First-principles data

- La₂MgVO₆ [R-3, no. 148]: DFT-r2SCAN (remark: the magnetic order is undecided) magnetization M 0.10 μB/atom
- brannerite-type ZnV₂O₆ (111) surface [C2/m, no. 12]: r2SCAN+rVV10 surface formation energy 0.90 J m-2
- MgGa₂SiN₄ [I-42m, no. 121]: derived from HSE06, and from the study of self-trapping (r2SCAN, with the carrier's self-interaction removed), with any spin-orbit correction calculated separation of the self-trapped hole level from the CBM (any SOC correction included in the gap) 3.49 eV
- SbAs3Te6 [Cm]: DFT-PBEsol atomic volume 28.8 Å³/atom
- NaBiS₂ [R-3m, no. 166]: DFT-HSE06 calculated direct band gap 2.22 eV; vs measured: NaBiS2 (alloy, Fm-3m): band gap 1.4 eV (nanostructure, optical absorption)
- Nb3SiN [Cmcm]: r2SCANh formation enthalpy -0.97 eV atom⁻¹
- MoN₂ [P-6m2, no. 187]: derived from HSE06, and from the study of doping limits (r2SCAN, against HSE06's band edges) energy span from the hole-doping limit to the electron-doping limit 3.88 eV
- Cd₂Zn₂TeSe₃ [C2, no. 5]: HSEsol formation enthalpy -0.72 eV atom⁻¹
- LiVSi2O6 [P21/c]: r2SCAN+U magnetization M 0.00 μB/atom
- HfTa₃Ga₂ [Fmm2, no. 42]: DFT-r2SCAN atomic volume 17.3 Å³/atom
- ZrGe₂O₆ [P-31m, no. 162]: DFT-HSE06 calculated bandgap 5.32 eV
- NdTe₃ [Cmcm, no. 63]: DFT-r2SCAN modulus of rigidity (G) 19 GPa, Young's modulus 48 GPa
- orthorhombic AgInS₂ (210) surface: r2SCAN+rVV10 (remark: perhaps lowered by a distortion) surface formation energy 0.58 J m-2
- AuSb₂As [P4mm, no. 99]: DFT-r2SCAN atomic volume 23.7 Å³/atom
- In₃PTe₃ [Cm, no. 8]: DFT-r2SCAN modulus of rigidity (G) 18 GPa, Young's modulus 46 GPa
- Hg₃TeS₂ (010) surface [Imm2, no. 44]: RPBE (remark: relaxed again to a volume 10% larger than its try's) hydrogen adsorption energy calculated with the RPBE functional 0.20 eV
- YAg₃Te₃ [R-3, no. 148]: derived from a search for surface states (r2SCAN+rVV10) (remark: may differ on a face or cut of like energy; a learned potential puts a cut that couldn't be used 0.06 J/m² lower) semilocal Eg(surface)/Eg(bulk) 100 %
- TmNi₄In [F-43m, no. 216]: DFT-r2SCAN bulk elastic modulus 155 GPa
- Sr₅Bi₂Te₂S₆ [P-3m1, no. 164]: r2SCAN+rVV10 formation enthalpy -1.76 eV atom⁻¹
- Na₅PS₄F₂ [Amm2, no. 38]: r2SCAN+rVV10 bulk elastic modulus 32 GPa
- orthorhombic antiperovskite Ca₃GeO [Pnma, no. 62], In_Ca: the study of a defect in HSE06 (with r2SCAN's lattice and size correction) defect acceptor ionization energy EA − EV calculated with HSE06 0.11 eV, min(ET − EV, EC − ET) for the deepest defect level in HSE06 0.11 eV
- V₂Si₂O₇ [P-1, no. 2]: r2SCAN+U atomic volume 10.8 Å³/atom
- HfZr₃O₈ [P-1, no. 2]: DFT-HSE06 calculated bandgap 5.29 eV
- MgGa₂H₈ [P-3m1, no. 164]: DFT-HSE06 calculated direct band gap 5.48 eV